The (10-10) surface of 4H-ZnSe (6.9 Å thin film) was studied in r²SCAN, where its mean distance to the closest neighbouring atom equals 2.362 angstrom, its distance between the top and bottom atomic planes of the slab equals 6.296 angstrom and its closest atom–atom distance equals 2.304 angstrom.
Sb substituting for Mo in Ti2NbMoN4 (space group P-3m1) (1 in 4) was studied in MACE-MPA-0 (machine-learned potential), where its substitutional energy equals 4.4 eV.
Ag substituting for Pt (site 1 of 3) in Y3Pt4 (space group R-3) (1 in 16) was studied in PET-MAD-S 1.6 (machine-learned potential), where its substitutional energy equals 1.9 eV.
Within PET-OMat-S (machine-learned potential), Bi replacing Te (Bi_Te) in ordered InTe0.25Se0.25S0.5 (space group #156) (substitution level 1/4) (remark: doubtful: it includes the strain energy of another functional's geometry) is found to have a substitutional energy of 1.3 eV.
Within GGA-PBEsol, RhCoNiAl3 (space group Immm) is found to have a density of states N(E) averaged over approximately EF ± 0.4 eV of 0.515 states/eV per atom, a spin polarisation in the vicinity of the Fermi level of 3.64 % and a maximum local spin moment of 0.472 μB.
Within r²SCAN+D4, a neutral O vacancy defect (Vac_O) in Ba2OI2 (space group #72) (30-atom supercell) (remark: doubtful: the moment doesn't fit the electron count, so bands are partly filled on this k-mesh) is found to have a calculated widest DOS gap near the Fermi level EF of 2.648 eV and a calculated electronic gap between occupied and empty levels of 0.000 eV.
Within r²SCAN, ScInN2 (space group Pmmn) (remark: doubtful) is found to have a harmonic average of the effective mass of holes over crystal directions of 0.585 m0.
Within r²SCAN+D4, an ultrathin sheet of AlCl3 (space group #12) (1L) is found to have a CBM effective mass of 1.34 m0.
Within PET-OMAD-S (machine-learned potential), Al2GaP2As (space group #44) is found to have a volume per atom of 21 Å3/atom.
Within WC, HfTaC2 (space group #166) is found to have a density of states N(E) averaged over approximately EF ± 0.4 eV of 0.265 states/eV per atom.
In the lab, AlN (P63mc) shows an electron affinity of 1.9 eV. The (10-10) surface of wurtzite AlN (space group #186) (13.6 Å thin film) was studied in MS2, where its electron affinity equals 2.8 eV.
Within PBE+D3(BJ), a sheet of Pt2Se3Te (space group P3m1) (1 layer) (remark: doubtful) is found to have an electron affinity of 4.6 eV.
The (100) surface of TiIrO4 (space group #119) (7.7 Å thin film) was studied in SevenNet-l3i5 (machine-learned potential), where its surface energy σ equals 0.6 J m⁻².
Within GGA-PBE, Na2LiSn (space group #194) is found to have an a-axis lattice constant of 5.006 angstrom, a unit-cell edge length c of 10.15 angstrom, a density of 2.588 g cm⁻³, a mean distance to the closest neighbouring atom of 3.116 angstrom and a closest atom–atom distance of 2.890 angstrom.
Within r²SCAN+D3(BJ), a sheet of CuI (space group P3m1) (1 layer) is found to have a cleavage energy Ecl of 0.3 J m⁻².
The (100) surface of α-CdSO4 (space group Pmn21) (9.9 Å film) was studied in HSE06@PBE, where its ionisation energy equals 9.0 eV.
Cu replacing Ni (Cu_Ni) in MgCu2-type ScNi2 (6.25% Cu-doped) was studied in GGA-PBE, where its a-axis lattice constant equals 6.930 angstrom, its ⟨d⟩ from the doped site to its 6 NNs equals 2.455 angstrom and its atomic volume change ΔΩ/Ω0 equals 0.537 %.
The (100) surface of Fe2CoNi (space group #51) (5.3 Å thin film) was studied in MEAM (force field), where its surface energy σ equals 2.2 J m⁻².
Experimentally, ScSb (Fm-3m) has a formation enthalpy of -224 kJ/mol, or -1.161 eV/atom (298 K, direct synthesis calorimetry). Within GGA-PBE, rock-salt ScSb (space group #225) is found to have an enthalpy of formation of -1.0 eV atom⁻¹.
Hg replacing Al (Hg_Al) in ordered In0.5Al0.5P0.5As0.5 (space group #25) (substitution level 1/8) was studied in GGA-PBEsol (remark: doubtful), where its substitutional energy equals 1.8 eV.
The (11-20) surface of GeSi3 (space group R3m) (5.8 Å film, hydrogen-capped) was studied in r²SCAN, where its electron affinity equals 3.2 eV.
The (100) surface of GaAl2PAs2 (space group #44) (8.0 Å thin film) was studied in GGA-PBE, where its calculated smallest direct gap equals 1.468 eV.
Within r²SCAN, a neutral Ru-on-B antisite defect (Ru_B) in ThRu3B2 (space group #191) (36-atom supercell, referenced to the pure elements) is found to have a defect formation enthalpy ΔHf of 4.1 eV.
PdNiGeSi (space group #11) was studied in GGA-PBEsol, where its volume per atom equals 14 Å3/atom.